Calculated properties

galena (PbS) in Fm-3m was studied in r2SCANh (remark: without LO-TO splitting), where its ω_max(Γ) equals 32 1/cm. In experiments on PbS (Fm-3m), the highest zone-centre phonon is 65.04 cm⁻¹ (300 K, zone-centre TO phonon).
Within rev-vdW-DF2, NiO in No. 225 (remark: without LO-TO splitting) is found to have an ω_max(Γ) of 353 1/cm. When it is measured, the highest zone-centre phonon is 399 cm⁻¹ (at room temperature, by infrared reflectivity, on a single crystal).
rocksalt KBr was studied in revPBE+D3 (remark: without LO-TO splitting), where its ω_max(Γ) equals 114 1/cm. Experiment gives KBr (Fm-3m) a highest zone-centre phonon of 115 cm⁻¹ (film, far-infrared transmission).
zincblende GaN in No. 216 was studied in AM05 (remark: without LO-TO splitting), where its ω_max(Γ) equals 535 1/cm. As measured, it has a highest zone-centre phonon of 552 cm⁻¹.
zincblende GaSb was studied in BLYP (remark: without LO-TO splitting), where its ω_max(Γ) equals 193 1/cm. In the lab, it shows a highest zone-centre phonon of 225.6 cm⁻¹ (zinc blende, Raman scattering).
Within r2SCAN0, rocksalt LiBr (remark: without LO-TO splitting) is found to have an ω_max(Γ) of 158 1/cm. Experimentally, LiBr (Fm-3m) has a highest zone-centre phonon of 170 cm⁻¹ (film, far-infrared transmission).
chalcopyrite CuGaS2 in I-42d was studied in r2SCANh (remark: without LO-TO splitting), where its ω_max(Γ) equals 368 1/cm. In experiments on it, the highest zone-centre phonon is 372 cm⁻¹ (chalcopyrite, Raman spectroscopy).
HgCr2S4 in Fd-3m was studied in BLYP (remark: without LO-TO splitting), where its ω_max(Γ) equals 342 1/cm.